DFT results

Task: estimate the HSE06 result for tetragonal Cu2HgPbTe4 in I-42m.
Answer: V/N 31.2 Å^3/atom

When MgAl2S4 (Pnma) is measured, the volume is 19.10 Å³/atom (diffraction).
Q: What does LDA give for tetragonal MgAl2S4 in P-42m?
A: The V/N is 20.9 Å^3/atom.

Q: What does HSE06 give for tetragonal Zn3BN3 in P4/mmm (remark: without LO-TO splitting)?
A: The highest phonon wavenumber at q = 0 (without LO–TO splitting) is 1778 cm-1.

Q: What does r2SCAN give for hexagonal Hf2GaN in P6_3/mmc (+1.5% uniaxial strain along [1-100], other dimensions held)?
A: The average nearest-neighbour interatomic distance is 2.403 Å, the shortest center-to-vertex distance in the Hf coordination polyhedron is 2.244 Å and the largest Hf–ligand distance in the first coordination shell is 2.262 Å.